| crystal | symmetry | case | functional | remark | result | observed |
|---|---|---|---|---|---|---|
| rock-salt yttrium monoselenide | - | - | DFT-PBEsol | - | volume 23.0 Å3/atom | volume 23.76 Å³/atom (diffraction) |
| Mg1 P1 Pd1 | F-43m, #216 | - | DFT-r2SCAN | - | net magnetization 0.00 μB per atom | - |
| YAlSe3 | Pm | - | DD-r2SCANH with spin-orbit coupling | - | E_g^dir − E_g (DD-r2SCANH) 0.03 eV | - |
| Pd1 Pt1 Y2 | Fm-3m, #225 | - | DFT-PBEsol | - | theoretical energy gap 0.00 eV | - |
| LiRhS2 | P-3m1 | temperature: 300, bands: hse06, carriers: holes, doping: 19 | AMSET without the carriers' screening of phonons (r2SCAN's bands fitted to HSE06's, with spin-orbit coupling) | - | p-type Seebeck coefficient S (10¹⁹ cm⁻³, 300 K, AMSET) 498 μV/K | - |
| B2O3 (boron trioxide) | C2, #5 | - | r2SCAN+rVV10 | - | volume 10.8 Å3/atom | B2O3 (P3121): volume 9.05 Å³/atom (diffraction) |
| Ca2AsBr | R-3m | - | G₀W₀@r2SCAN (with r2SCAN's spin-orbit coupling added) | - | smallest direct bandgap in single-shot GW (G₀W₀) with spin–orbit effects 2.71 eV; lowest direct bandgap relative to the fundamental bandgap (one-shot GW with spin-orbit interaction) 0.00 eV | - |
| Ga3 Ir1 | P42/mnm, #136 | - | DFT-r2SCAN | - | formation enthalpy -0.38 eV per atom | formation enthalpy -165 kJ/mol (298 K, direct synthesis calorimetry) |
| PbBiO2Br (lead bismuth oxybromide) | I4mm, #107 | - | DFT-r2SCAN | - | mass density 8.46 g/cm³; decomposition energy (negative if stable) 14 meV per atom; cohesive energy E_c 3.75 eV per atom | - |
| CaHBO3 | P21 | - | r2SCAN, static, by perturbation theory | - | static powder d_eff 0.35 pm/V; largest static nonlinear optical coefficient d for parallel polarisations 0.58 pm/V | - |
| Pb1 S3 Zr1 | Pnma, #62 | gap: HSE06, wavelength: 589, thickness: 500 | r2SCAN with independent particles and HSE06's gap, where absorption reaches 1 per μm | by direct transitions alone, 0.40 eV above the indirect gap | photon energy at which the absorption coefficient reaches 1 μm⁻¹ 1.89 eV | - |
| Rb3NbTe4 | Pnma | - | r2SCAN+rVV10 | - | mass density 4.29 g/cm³; decomposition energy (negative if stable) -49 meV per atom; cohesive energy E_c 3.40 eV per atom | - |
| Cs1 F2 Tl1 | R-3m, #166 | - | DFT-r2SCAN | - | net magnetization 0.00 μB per atom | - |
| B1 barium selenide | - | - | r2SCAN+rVV10 | - | volume 36.1 Å3/atom | volume 35.94 Å³/atom (diffraction) |
| Al2 Ca3 Ge2 | Immm, #71 | - | DFT-r2SCAN | - | electrical resistivity at 300 K 49.0 μΩ cm | - |
| B1 Cl1 O3 Sn2 | P321, #150 | - | r2SCAN+rVV10 | - | net magnetization 0.00 μB per atom | - |
| Ni1 P4 Ru1 | P21, #4 | - | DFT-r2SCAN | - | formation enthalpy -0.49 eV per atom | - |
| TlBaLaF6 | I4mm | - | DFT-PBEsol | - | mass density 5.81 g/cm³ | - |
| Hg2MoTe2O8 | C2/c | - | DFT-HSE06 | - | formation enthalpy -1.10 eV per atom | - |
| chalcopyrite zinc silicon nitride | - | - | r2SCAN+rVV10 | - | net magnetization 0.00 μB per atom | - |
| F2 Ga1 H2 N1 | Cmcm, #63 | - | r2SCAN+rVV10 | - | volume 9.2 Å3/atom | - |
| elpasolite CLLC | - | - | G₀W₀@r2SCAN (with r2SCAN's spin-orbit coupling added) | - | smallest direct bandgap in single-shot GW (G₀W₀) with spin–orbit effects 7.94 eV; lowest direct bandgap relative to the fundamental bandgap (one-shot GW with spin-orbit interaction) 0.00 eV | - |
| AlPO4 (aluminium phosphate) | P21, #4 | - | at 0 K, r2SCAN | - | largest component of the clamped Pockels tensor 0.32 pm/V; maximum clamped EO figure of merit n³r/ε_r (ε_r in the field direction) 0.26 pm/V; maximum clamped electro-optic figure of merit n³r 1.0 pm/V | - |
| Cu2 Li1 Lu1 P2 | P-3m1, #164 | - | DFT-r2SCAN | - | formation enthalpy -0.86 eV per atom | - |
| HgXe3 | P63/mmc | - | the Bethe-Salpeter equation (on r2SCAN's bands) | - | lowest singlet exciton binding energy from the Bethe–Salpeter equation 1.421 eV; energy of the first bright exciton relative to the lowest singlet exciton 0.000 meV; total oscillator strength of the lowest bright exciton 7.03 per nm³; E(S_1) − E(T_1) 1453.5 meV | - |
| I1 La2 | P-3m1, #164 | - | DFT-PBEsol | the magnetic order is undecided | site magnetic moment (max.) 0.12 μB; saturation magnetic polarisation J_s 0.06 T; magnitude of the spin polarisation of the Fermi-level density of states 17 %; FM stabilisation energy against the most favourable competing order 1 meV per magnetic atom | - |
| Ac1 S1 Te3 | P4/nmm, #129 | - | DFT (LDA) | - | mass density 7.23 g/cm³; Fermi-level density of states 0.31 per eV per atom | - |
| Bi1 Ho1 O2 Th1 | I4mm, #107 | - | DFT-PBEsol | 4f moments left out | net magnetization 0.00 μB per atom | - |
| Ca1 Cl6 Sr2 | P-62m, #189 | - | r2SCAN+rVV10 | - | formation enthalpy -2.88 eV per atom | - |
| In1 P1 Pd5 | P4/mmm, #123 | - | DFT-r2SCAN | - | minimum over directions of the r2SCAN phonon-limited resistivity ρ at room temperature 9.47 μΩ cm | - |
| Ag2 F12 Ga1 Sc1 | P-1, #2 | - | the Bethe-Salpeter equation (on r2SCAN's bands) | - | lowest singlet exciton binding energy from the Bethe–Salpeter equation 1.473 eV; splitting between the lowest singlet exciton and the first bright exciton 516 meV; total oscillator strength of the lowest bright exciton 0.84 per nm³; first bright exciton's oscillator strength in its most strongly absorbed polarisation 2.5 per nm³; E(S_1) − E(T_1) 526.9 meV | - |
| Sr1 Tl1 | Pm-3m, #221 | - | DFT (LDA) | - | volume 30.8 Å3/atom | volume 32.58 Å³/atom (diffraction) |